Simulation summary

| formula | space group | system | functional | remark | computed E_gap [eV] | measured |
|---|---|---|---|---|---|---|
| HfTiNb2O8 | Cm | - | HSE06 | - | 0.00 | - |
| Ga₂ScAlSe₆ | R3 | - | r2SCAN | - | 0.95 | - |
| epsilon-indium(II) selenide | - | 2D sheet, 2-layer stack | HSE06@PBE | - | 1.68 | InSe (P-6m2): optical gap 1.9 eV (film, 2 layers, 300 K, photoluminescence) |
| face-centered cubic gold | - | (311)-oriented surface, 11.1 Å thick | PBEsol | - | 0.00 | bulk Au (Fm-3m): band gap 0 eV (a metal, no gap) |
| MoPt₂ | - | (001)-oriented slab, thickness ≈ 12 Å | r2SCAN+rVV10 | - | 0.00 | - |
| CoPd | Pmmn | (100)-oriented surface, 7.9 Å thick | LDA | - | 0.00 | bulk Pd0.5Co0.5 (alloy): band gap 0 eV (metallic, no gap) |
| Ge3Si | P-4m2 | (100) surface, 9.9 Å film, hydrogen-capped | LDA | - | 1.00 | - |
| cubic perovskite barium titanium oxide | - | - | LDA | - | 1.78 | band gap 3.41 eV (thermal gap from high-temperature equilibrium conductivity (above 600 C), conductivity minimum vs PO2) |
| GeSiO₄ | Pmn2₁ | (100)-oriented surface, 5.6 Å thick | HSE06@PBE | - | 4.77 | - |
| ZrGa₃ | I4/mmm | (100)-oriented surface, 7.7 Å thick | PBE | doubtful: the cell isn't fully relaxed | 0.00 | - |
| Co2HfSi2 | I4/mmm | - | r2SCAN | - | 0.00 | - |
| InAl₂As₃ | P3m1 | (11-20)-oriented surface, 4.1 Å thick | HSE06@PBE | - | 2.55 | - |
| CoNi2Al3 | P21/m | (010) surface, 8.0 Å film | LDA | - | 0.00 | - |
| HfZr₃Se₈ | P-3m1 | 2D sheet, 2-layer stack | PBE0@PBE | - | 1.80 | - |
| Ti4Al2CN | P-3m1 | (10-10) surface, 13.0 Å film | PBEsol | - | 0.00 | - |
| C54 TiSi2 | Fddd | (100) surface, 9.5 Å film | vdW-DF-C09 | - | 0.00 | bulk TiSi2 (Fddd): band gap 0 eV (a metal, no gap) |
| TeMoO₆ | P4/mmm | - | r2SCAN | - | 0.79 | - |
| ZrSSe | - | 2D sheet | HSE06@PBE | - | 1.57 | - |
| Li4TaBiNb2O12 | C2 | - | HSE06 | - | 2.81 | - |
| chromium difluoride (CrF₂) | P2₁/c | (010)-oriented surface, 11.6 Å thick | PBE | - | 0.00 | - |
| VNbC₂ | P4/mmm | (110)-oriented surface, 4.4 Å thick | PBE | - | 0.00 | - |
| Li₂Mo₆P₃Cl₃ | Pm | - | HSE06@PBE | - | 0.24 | - |
| cubic titanium dihydride | - | (111)-oriented surface, 5.1 Å thick | PBEsol | - | 0.00 | bulk TiH2 (Fm-3m): band gap 0 eV (metallic, no gap) |
| MgZnO2 | P4/mmm | - | GW (G₀W₀@PBE) | - | 3.22 | Mg0.5Zn0.5O (alloy): band gap 4.5 eV (film) |
| MoSTe | R3m | - | HSE06 | - | 0.94 | - |
| zinc-blende CdSe | F-43m | - | PBE | - | 0.46 | band gap 1.7 eV (sphalerite, 300 K, direct) |
| In₄Se₃S | Pm-3m | - | r2SCAN+rVV10 | - | 0.00 | - |
| AlNbO4 | Cmc21 | - | vdW-DF-cx | - | 3.10 | - |
| SrCa₂F₆ | P-3m1 | (10-10)-oriented surface, 13.6 Å thick | PBEsol | - | 5.82 | - |
| ThIrCd | P-62m | - | TPSS | - | 0.00 | - |
| PtNi₂ | P2/m | (001)-oriented surface, 6.3 Å thick | PBEsol | - | 0.00 | - |
| Ge₂N₂O | Cmc2₁ | (010)-oriented surface, 5.8 Å thick | HSE06@PBE | - | 2.77 | - |